First-principles data

hybrid DFT (HSE06) predicts that NiYB2 in Amm2 has a V/N of 13.6 Å³/atom.

DFT (PBEsol) predicts that Al3GaSb2Bi2 in Fmm2 has a V/N of 30.4 Å³/atom.

r2SCAN-L predicts that Nb2Si in I4/mcm has a V/N of 16.3 Å³/atom.

DFT (PBEsol) gives AlSn3Cu2 in Fmm2 (-2.4% uniaxial strain along [010]) a V/N of 18.7 Å³/atom.

hybrid DFT (HSE06) gives Cu2Mg2Ba3P4 in P-3m1 a V/N of 24.2 Å³/atom.

DFT (PBEsol) gives Ga2B2As2PSb in P2 a V/N of 18.3 Å³/atom.

DFT (r2SCAN) gives SnTa in Cmmm a V/N of 23.0 Å³/atom.

MACE-MPA-0 (machine-learned potential) predicts that RuNb2 in P-3m1 has a V/N of 16.6 Å³/atom.

hybrid DFT (HSE06) predicts that Ba2LaSbO6 in Fm-3m has a V/N of 16.2 Å³/atom.

r2SCAN+D3(BJ)-ATM predicts that 2H-ScCuO2 in P63/mmc (-3% uniaxial strain along [1-100]) has a V/N of 12.4 Å³/atom. Experimentally, unstrained ScCuO2 (P63/mmc) has a volume of 12.77 Å³/atom (50 K, diffraction).

SOGGA predicts that PdAgTa in Ama2 has a V/N of 15.8 Å³/atom.

PET-OMat-S (machine-learned potential) gives Al3Ti2Hf2 in P6/mmm a V/N of 18.1 Å³/atom.

DFT (r2SCAN) predicts that CdHg3Se2Te2 in Pmm2 has a V/N of 32.4 Å³/atom.

DFT (PBEsol) predicts that ZnCuAuBa in R3m has a V/N of 23.3 Å³/atom.

DFT (PBEsol) gives HfPdAgAl in F-43m a V/N of 16.6 Å³/atom.

DFT (PBEsol) gives silver trifluoride (AgF3) in R-3c a V/N of 15.8 Å³/atom.